First-principles data

tetragonal LiNiO2 [P4/mmm, no. 123] / LDA+U / volume 7.4 Å³/atom
monoclinic Li6S2HI [C2, no. 5], (001) biaxial strain, ε = -1.5% / PBEsol+D3 / hole mass (harmonic mean over directions) 1.099 m_e / energy relative to the unstrained cell 1.344 meV/atom / mean in-plane stress, positive in tension -0.829 GPa
BP [P63/mmc], at 3 GPa / rev-vdW-DF2 / shear modulus (Hill average) 56.43 GPa / Young's modulus (Hill average) 140.8 GPa / elastic constant C11 442.7 GPa / elastic constant C12 139.8 GPa / elastic constant C13 2.93 GPa / elastic constant C33 57.40 GPa; vs measured: BP (F-43m) at ambient pressure: shear modulus 136 GPa, Young's modulus 324 GPa
monoclinic Ag2H2OSe [Pm, no. 6], sheared by +4.5% between the [010] and [100] axes / HSE06+D3(BJ) (remark: doubtful: the step to a band edge, which was taken from another method's bands, may not hold here) / computed band gap 0.63 eV
ScInN2 [Fd-3m] / MACE-MPA-0+D3(BJ) (machine-learned potential) / formation energy -0.97 eV/atom
HfS2, sheet / DFT (PBEsol) / mean electron effective mass 0.40 m_e
ilmenite NiTiO3 [R-3, no. 148], +1.2% [1-100] uniaxial strain / DFT (PBE) (remark: doubtful) / mean electron effective mass 2.50 m_e
trigonal TaWSe2Te2 [P3m1, no. 156] / DFT (LDA) (remark: doubtful) / density of states within about 0.4 eV of the Fermi level 0.471 states/eV per atom
Ru5Co4Ni [P4/mmm] / MACE-MPA-0 (machine-learned potential) / volume 12.6 Å³/atom
half-Heusler TiPtGe [F-43m, no. 216] / AM05 / lowest optical phonon at the zone centre (negative if imaginary) 193.4 cm⁻¹
orthorhombic TaMoSn2S8 [Pmm2, no. 25], (010) biaxial strain, ε = +1% / rev-vdW-DF2 (remark: doubtful: it relaxed to a cell whose proportions differ from the given one's by over 8%) / density of states within about 0.4 eV of the Fermi level 0.457 states/eV per atom / energy relative to the unstrained cell 0.997 meV/atom / mean in-plane stress, positive in tension 0.849 GPa
tetragonal C3Si [P-4m2, no. 115], (001) biaxial strain, ε = +2% / PET-OMAD-S (machine-learned potential) / volume 8.2 Å³/atom
Sn5S9Se, sheet / DFT (PBE) / hole mass (harmonic mean over directions) 0.433 m_e
LiSnS3 [P4mm] / DFT (PBE) / formation energy -0.26 eV/atom
monoclinic Ni4In3Al3 [P2/m, no. 10], +2.4% [100] uniaxial strain / MACE-MPA-0 (machine-learned potential) / energy relative to the unstrained cell 5.162 meV/atom / uniaxial stress, positive in tension 4.115 GPa
wurtzite AlAs / GW (G0W0@PBE) / computed band gap 2.37 eV; vs measured: AlAs (phase not stated): band gap 2.22 eV (77 K, indirect)
tetragonal HfZrC2 [P4/mmm, no. 123] / DFT (PBEsol) / lattice constant a 3.282 Å / lattice constant c 4.640 Å / density 9.763 g/cm³ / mean distance to the nearest neighbour 2.320 Å
trigonal Rb4GaVF12 [P-3m1, no. 164] / PET-MAD-S 1.6 (machine-learned potential) / formation energy -3.09 eV/atom
InScAl2Se6 [Cm] / DFT (r2SCAN) / mean distance from the Se site to its first shell of neighbours 2.524 Å
orthorhombic SbFeO2S [Pmm2, no. 25] / rev-vdW-DF2 / density of states within about 0.2 eV of the Fermi level 0.410 states/eV per atom / spin polarisation near the Fermi level -7.47 % / largest spin moment on one atom 2.510 μB
2H-CuAlO2 [P63/mmc] / DFT (PBE) (remark: doubtful) / hole mass (harmonic mean over directions) 4.934 m_e; vs measured: CuAlO2 (delafossite 3R, R-3m): hole mass 0.9 m_e (single crystal, in the basal plane, 300 K, ARPES)
cubic Mg3CdS4 [P-43m, no. 215], (111) biaxial strain, ε = -4.5% / GLLB-SC / computed smallest direct gap 4.646 eV
monoclinic Ni3Cu3Sn2 [Pm, no. 6], -1% [100] uniaxial strain / DFT (PBEsol) / volume 13.0 Å³/atom
monoclinic Bi2As4SeTe8 [Cm, no. 8] / DFT (LDA) (remark: doubtful: it includes the strain energy of another functional's geometry) / formation energy -0.07 eV/atom